Computed values

## NbS₂, 2D sheet
DFT (r2SCAN) results
work function: 6.2 eV

## FeCoSi₄ (11-20) surface in R-3m, rhombohedral, t_film = 7.5 Å
DFT (PBEsol) results
remark: doubtful
work function: 4.9 eV

## pyrite-type RhSe₂ (001) surface, t_film = 6.1 Å
DFT (PBE) results
work function: 4.8 eV

## rhombohedral Sb in R-3m, (11-20) surface, 13.1 Å film
DFT (PBE) results
work function: 4.3 eV
lab value: Sb (R-3m): work function 4.55 eV (polycrystal, preferred literature value)

## VSi₃C₄ (11-20) surface in P3m1, trigonal, t_film = 4.7 Å
DFT (PBE) results
work function: 4.8 eV

## WMoGe₂Si₂ (100) surface in C2/m, monoclinic, t_film = 12.1 Å
BLYP results
work function: 4.0 eV

## SrGa₂Al₂ (010) surface in Imm2, orthorhombic, t_film = 6.7 Å
DFT (PBE) results
work function: 3.5 eV

## rock-salt TaC in Fm-3m, (001) surface, 8.9 Å film
DFT (PBEsol) results
work function: 3.6 eV
lab value: work function 4.3 eV ((001) face, experiment quoted from Aizawa)

## dhcp Ag (0001) surface, t_film = 11.7 Å
PW91 results
work function: 4.4 eV
lab value: Ag (Fm-3m): work function 4.6 eV (electrode layer, UPS)

## Be2YNbSi2 in P-3m1, (11-20) surface, 7.5 Å film
DFT (r2SCAN) results
work function: 4.2 eV

## TaNbC (11-20) surface in P3m1, trigonal, t_film = 4.7 Å
DFT (PBEsol) results
work function: 3.6 eV

## CaNiZnP2 in I-4m2, (100) surface, 5.8 Å film
DFT (PBE) results
work function: 4.1 eV

## L12 TiZn3 in Pm-3m, (111) surface, 4.5 Å film
DFT (PBEsol) results
work function: 4.5 eV

## B2 AuZn (110) surface in Pm-3m, cubic, t_film = 11.2 Å
DFT (PBE) results
work function: 4.8 eV

## NaGa₄ (100) surface in I4/mmm, tetragonal, t_film = 8.4 Å
rev-vdW-DF2 results
work function: 4.0 eV

## TiSi (100) surface in Cmmm, orthorhombic, t_film = 5.5 Å
vdW-DF-cx results
work function: 3.7 eV

## WP2 in C2/m, (100) surface, 3.7 Å film
DFT (PBE) results
work function: 4.7 eV

## TiPdAlAs (100) surface in Pmn2₁, orthorhombic, t_film = 5.4 Å
DFT (PBEsol) results
work function: 4.5 eV

## PdAu₂ (001) surface in Cmcm, orthorhombic, t_film = 10.3 Å
DFT (PBE) results
work function: 5.2 eV

## Al in Fm-3m, (001) surface, 10.0 Å film
DFT (r2SCAN) results
remark: doubtful
work function: 4.4 eV
lab value: work function 4.41 eV (fcc, (001) face)

## Ag₂CuAl (100) surface in I-4m2, tetragonal, t_film = 5.7 Å
DFT (PBE) results
work function: 4.4 eV

## bcc W (110) surface, t_film = 17.9 Å
DFT (r2SCAN) results
work function: 4.9 eV
lab value: work function 5.25 eV ((110) face, clean surface)

## B1 GeC (001) surface, t_film = 6.5 Å
revPBE results
work function: 4.5 eV

## bcc Ta (110) surface, t_film = 13.9 Å
DFT (PBEsol) results
work function: 4.8 eV
lab value: work function 4.74 eV (single crystal, (110) face, recommended from several methods)

## PtGe, (010) film, about 7 Å thick
DFT (PBE) results
work function: 4.8 eV

## Ti₂Ni₂GeSi (010) surface in P2₁/m, monoclinic, t_film = 5.5 Å
DFT-LDA results
work function: 4.6 eV

## In, thin (001)-oriented layer, thickness of about 9 Å, with substitution of the outermost In by Ga
DFT (PBE) results
work function: 3.9 eV

## 1T-PtSe₂, 2D sheet, 3L
DFT-LDA results
remark: doubtful
work function: 4.9 eV

## AgCuAl₂ (110) surface in P4mm, tetragonal, t_film = 9.9 Å
DFT (PBE) results
work function: 4.4 eV

## TaMo₃Se₈ in Cm, monoclinic, 2D sheet, 1-layer-thick film
rVV10 results
work function: 5.4 eV

## PdTa2S2Se4, sheet
r2SCAN+rVV10 results
remark: doubtful
work function: 5.4 eV

## RuNiSi₂ (110) surface in P4/mmm, tetragonal, t_film = 8.2 Å
DFT (PBE) results
work function: 4.7 eV